Simulation summary

When SrZn3Al4 in No. 123 is calculated with DFT-r2SCAN, the calculated band gap is 0.00 eV. We ran r2SCAN+D3(BJ) on cubic strontium chloride (-2.4% uniaxial deformation along [110], cell otherwise fixed) and found that its strain energy is 3.078 meV per atom and its uniaxial stress (tension positive) is -1.491 GPa. We ran DFT-PBEsol on YTiO in No. 129 (cell parameters taken from ScTiO) and found that its calculated band gap is 0.00 eV. We ran DFT-r2SCAN on FeRh4Ge3 in No. 123 (cell parameters taken from FeCo4Ge3) (remark: without LO-TO splitting) and found that its highest optical phonon frequency at Γ is 289 cm⁻¹. We ran DFT (LDA) on Sr3PtO4 in No. 139 and found that its formation energy per atom is -2.49 eV atom⁻¹. When Ruddlesden–Popper K2SrTa2O7 (under an applied pressure of 6 GPa) is calculated with DSH, the calculated band gap is 5.11 eV. Experiment gives K2SrTa2O7 (I4/mmm) at ambient pressure a band gap of 3.8 eV (powder, diffuse reflectance). We ran r2SCAN+rVV10 on NiAu2Zn3 in No. 123 and found that its average volume per atom is 14.1 Å^3/atom. When NiSe2 in P-3m1 (+1.2% biaxial strain in the (0001) plane) is calculated with rVV10, the average volume per atom is 19.2 Å^3/atom. As measured, unstrained NiSe2 (Pa-3) has a volume of 17.65 Å³/atom (diffraction). We ran DFT-r2SCAN on CrMoPd8 in No. 83 (remark: not the ground state) and found that its average volume per atom is 14.8 Å^3/atom. When Ta2Nb2CN in No. 156 (+2% biaxial strain parallel to (0001), zero out-of-plane strain) is calculated with PET-MAD-S 1.6 (machine-learned potential) (remark: without LO-TO splitting), the highest optical phonon frequency at Γ is 584 cm⁻¹. We ran DFT (LDA) on MoTi3N4 in No. 47 (remark: doubtful: it includes the strain energy of another functional's geometry) and found that its formation energy per atom is -2.00 eV atom⁻¹. When RbCdP in No. 194 (cell parameters taken from KCdP) is calculated with PBEsol+D3(BJ) (remark: without LO-TO splitting), the highest optical phonon frequency at Γ is 303 cm⁻¹.